Calculated properties

## rubidium zirconium bromide (Rb₂ZrBr₆) (Fm3̄m)
r2SCAN+rVV10 results
formation energy from the elements: -1.86 eV atom⁻¹

## Cu₂In₂Te₃S (C2)
DFT (r2SCAN) results
bulk modulus B_0: 54 GPa

## CdZn₂Se₂S (Cmc2₁)
r2SCAN+rVV10 results
cell volume per atom: 23.2 Å^3/atom

## Sr16NbV7O32 (P4/mmm)
r2SCAN+U results
remark: the magnetic order is undecided
magnetic moment: 0.04 μB per atom

## barium erbium cobalt oxide (BaEr₂CoO₅) (Immm)
r2SCAN+U results
ρ_calc: 8.35 g/cm^3
E_compound − E_competing phases: 17 meV/atom

## bismuth cobalt oxide (BiCoO₃) (Pnma), (011) face
r2SCAN+U results
anion-site hydrogen adsorption energy ΔE_ads: -1.78 eV

## eta-MgZn₂ (P6₃/mmc)
r2SCAN+rVV10 results
cell volume per atom: 15.8 Å^3/atom
expt.: volume = 16.23 Å³/atom (diffraction)

## Cu₂MgSiTe₂S₂ (C2)
hybrid DFT (HSE06) results
theoretical band gap: 2.21 eV